Task: estimate the r²SCAN+rVV10 result for the (101) surface of TaNi4Al5 in P4/mmm (11.2 Å film).
Answer: electronic density of states near the Fermi level (within about 0.2 eV) 0.455 states/eV per atom

Experiment gives MoB (I41/amd) a formation enthalpy of -103.9 kJ/mol, or -0.5384 eV/atom (powder, 298 K).
Task: estimate the r²SCAN+SOC result for MoB in I41/amd (remark: doubtful: it includes the strain energy of another functional's geometry).
Answer: E_form -0.5 eV atom⁻¹